CuZn$_6$ (space group Fm-3m, #225) by PBEsol (remark: without LO-TO splitting) => top optical phonon 246 cm⁻¹
CuAlSn (space group F-43m, #216) by PBEsol (remark: without LO-TO splitting) => top optical phonon 211 cm⁻¹
HfTiBS (space group P6$_3$mc, #186) by HSE06 (remark: without LO-TO splitting) => top optical phonon 613 cm⁻¹
AlInSbBi (space group Pmm2, #25), -0.8% biaxial strain parallel to (010) by vdW-DF2 (remark: without LO-TO splitting) => top optical phonon 263 cm⁻¹
CS2 (space group Pa-3) by rev-vdW-DF2 (remark: without LO-TO splitting) => top optical phonon 1491 cm⁻¹ [lab value: CS2 (Cmce): highest zone-centre phonon = 1530 cm⁻¹ (ATR infrared)]
InGaBP3 (space group P63mc), -3% biaxial strain in the (0001) plane, other dimensions held by PET-OMAD-S (machine-learned potential) (remark: without LO-TO splitting) => top optical phonon 706 cm⁻¹
BaBi$_2$Al$_2$O$_7$ (space group R32, #155), (0001) biaxial strain, ε$_∥$ = +1.5%, ε$_⊥$ = 0 by r2SCAN (remark: without LO-TO splitting) => top optical phonon 937 cm⁻¹
Fe$_2$Pd$_4$CuPt (space group Cmmm, #65), pressurized to 16 GPa by HSE06 (remark: without LO-TO splitting) => top optical phonon 277 cm⁻¹
HfZrN$_2$O (space group I4mm, #107) by r2SCAN (remark: without LO-TO splitting) => top optical phonon 778 cm⁻¹
bismuth selenide bromide (space group P6$_3$mc, #186) by PET-MAD-S 1.6+D3(BJ) (machine-learned potential) (remark: without LO-TO splitting) => top optical phonon 189 cm⁻¹ [lab value: BiSeBr (Pnma): highest zone-centre phonon = 180 cm⁻¹ (film, Raman)]
InGeS$_3$ (space group C2/m, #12), -1% biaxial strain parallel to (001) by r2SCAN+D3(BJ) (remark: without LO-TO splitting) => top optical phonon 432 cm⁻¹
Hg$_2$Mg$_4$S$_3$Se$_3$ (space group P3m1, #156) by HSE06 (remark: without LO-TO splitting) => top optical phonon 385 cm⁻¹